HSE06+D3 run on zinc-blende InAs finished: cell volume per atom = 27.4 Å³/atom; vs measured: volume 27.79 Å³/atom (diffraction)
HSE run on L12 ScAl3 finished: cell volume per atom = 17.1 Å³/atom
HSE06+D3 run on type-I clathrate Ba4Au3Ge20 finished: cell volume per atom = 22.6 Å³/atom; vs measured: volume 23.32 Å³/atom (diffraction)
revPBE+D3 run on ZnSeO3 (space group Pbca) finished: cell volume per atom = 13.5 Å³/atom; vs measured: volume 13.40 Å³/atom (diffraction)
LAK run on C15 MgCu2 finished: cell volume per atom = 14.7 Å³/atom; vs measured: volume 14.42 Å³/atom (diffraction)
GGA-PBEsol run on A15 Cr3Si finished: cell volume per atom = 11.1 Å³/atom; vs measured: volume 11.81 Å³/atom (diffraction)
rev-vdW-DF2 run on P-phase NaNbO3 (space group Pbcm) finished: cell volume per atom = 12.0 Å³/atom; vs measured: volume 11.92 Å³/atom (diffraction)
LAK run on CaNb2O6 (space group Pbcn) finished: cell volume per atom = 12.8 Å³/atom; vs measured: volume 12.41 Å³/atom (diffraction)